Calculated properties

Q: What does DFT (PBE) give for AgAsSe2 in No. 166 (at 1.5 GPa)?
A: The computed band gap is 0.00 eV.
In experiments on AgAsSe2 (rocksalt (B1), Fm-3m) at ambient pressure, the band gap is 0.9 eV.

Q: What does DFT-LDA give for Ni2As2S3Se3 in R3 (remark: doubtful: it includes the strain energy of another functional's geometry)?
A: The energy of formation is -0.16 eV per atom.

Task: estimate the AM05 result for a nanosheet of Zr2P2ClBr (-1% biaxial strain in its plane).
Answer: computed band gap 0.00 eV

Task: estimate the DFT-LDA result for Cs2Te (dicesium telluride) in No. 225.
Answer: shear modulus (Hill average) 3.99 GPa, Young's modulus (Hill average) 10.88 GPa, elastic constant C11 19.47 GPa, elastic constant C12 10.44 GPa and elastic constant C44 3.67 GPa

Q: What does DFT (PBE) give for NiPtCd2Al8 in P2/m?
A: The density of states within about 0.4 eV of the Fermi level is 0.307 states/eV per atom.

Task: estimate the DFT (PBEsol) result for marcasite-type copper diselenide (-0.8% biaxial strain in the (001) plane).
Answer: volume 18.7 Å³ per atom
Experiment gives unstrained CuSe2 (Pnnm) a volume of 20.40 Å³/atom (diffraction).

Q: What does DFT (PBEsol) give for SrCaRu2O6 in No. 38 (+1.6% uniaxial strain along [001], other dimensions held) (remark: doubtful: the k-mesh, or the interpolation on it, may be too coarse)?
A: The net moment is 0.03 μB per atom.

Q: What does DFT (PBE) give for Mg2SSe in No. 156?
A: The density is 2.662 g/cm³, the mean distance to the nearest neighbour is 2.498 Å, the lattice constant a is 4.150 Å, the lattice constant c is 6.678 Å and the mean distance from the Mg site to its 4 nearest neighbours is 2.530 Å.

Task: estimate the DFT-LDA result for Pb2ZrTiO6 (lead zirconate titanate 50/50) in No. 107.
Answer: computed band gap 2.10 eV

Q: What does HSE06@PBE give for a sheet of ZnTeO4?
A: The electron affinity is 5.79 eV.

Task: estimate the vdW-DF-cx result for PdSe2 in Pa-3 (+3% biaxial strain in the (010) plane).
Answer: density of states within about 0.4 eV of the Fermi level 0.558 states/eV per atom

Task: estimate the r2SCAN meta-GGA result for TiHfCN in No. 160.
Answer: energy of formation -1.57 eV per atom

Q: What does r²SCAN+D3(BJ) give for In4SeS3 in No. 164 (P-3m1 order with 0% unlike pairs)?
A: The energy relative to the P3m1 order is -0.259 meV/atom.

Q: What does DFT (PBEsol) give for ZrMo3N4 in No. 187 (P3m1 order with 6% unlike pairs)?
A: The transverse speed of sound in a polycrystal is 4.964 km/s and the elastic Debye temperature is 752.8 K.

Q: What does MS2 give for LaNi2Sn2 in No. 139 (at 2 GPa)?
A: The density of states within about 0.2 eV of the Fermi level is 0.760 states/eV per atom.

Q: What does r2SCAN meta-GGA give for a sheet of WVSSe3 (on the lattice of WMoSSe3) (remark: doubtful)?
A: The work function is 5.40 eV.